PBEsol run on BaSnS2 (P21/c) finished: mean electronic relative permittivity = 7.783, long-wavelength refractive index (mean over directions) = 2.790
AM05 run on YLi2B2C (I4/mmm, #139) finished: density of states within about 0.2 eV of the Fermi level = 0.307 states/eV per atom
PBE run on Ge2Y2Te5 (P-3m1, #164), -1.5% uniaxial strain along [1-100] finished: calculated band gap = 0.89 eV
PET-OMAD-S (machine-learned potential) run on Ti3Mo3C2P4 (P-3m1, #164) (remark: without LO-TO splitting) finished: highest zone-center phonon = 567 cm⁻¹
PBEsol run on LiNaTa2O6 (R3) finished: density = 7.156 g/cm³, mean distance to the nearest neighbour = 1.992 Å, lattice constant a = 5.344 Å, lattice constant c = 13.73 Å, mean distance from the Na site to its 3 nearest neighbours = 2.287 Å
PBE run on InGaScAlO6 (R3, #146), +3% uniaxial strain along [0001] finished: lattice constant a = 5.186 Å, lattice constant c = 14.34 Å, density = 5.258 g/cm³, mean distance to the nearest neighbour = 1.994 Å, shortest distance from In to its first shell of neighbours = 2.113 Å, longest distance from In to its first shell of neighbours = 2.307 Å
PBEsol run on Ta2SbAsO10 (Pm), at 10 GPa finished: density of states within about 0.4 eV of the Fermi level = 0.057 states/eV per atom
SevenNet-0 (machine-learned potential) run on FeCo9 (P-6m2, #187), +1.5% uniaxial strain along [1-100] finished: energy relative to the unstrained cell = 1.064 meV/atom, uniaxial stress, positive in tension = 2.129 GPa
PBEsol run on Ni3Ag2Cu3In4 (P3m1, #156) finished: volume = 15.1 Å³ per atom
SCAN run on MgCl2 (P42/mnm), +2% biaxial strain in the (001) plane, other dimensions held finished: electron effective mass = 0.39 electron masses
RPBE run on IrPtGeSi (P21/m, #11), -3% uniaxial strain along [010] finished: calculated band gap = 0.00 eV
PBEsol run on In5Sn (C2/m, #12) finished: shortest distance from In to its first shell of neighbours = 3.258 Å, longest distance from In to its first shell of neighbours = 3.438 Å
PBE+D3 run on Li2PbIn (P4/mmm, #123) finished: formation energy = -0.34 eV per atom
PBE run on CaMgAsBr (Pmm2) finished: electron effective mass = 0.21 electron masses
PBEsol run on spinel CuCo2Se4 (Fd-3m) finished: density of states within about 0.4 eV of the Fermi level = 0.422 states/eV per atom
PBEsol run on vanadium nitride (P63/mmc, #194), at 9 GPa finished: volume = 8.2 Å³ per atom; vs experimental value: VN (Fm-3m) at ambient pressure: volume = 8.79 Å³/atom (diffraction)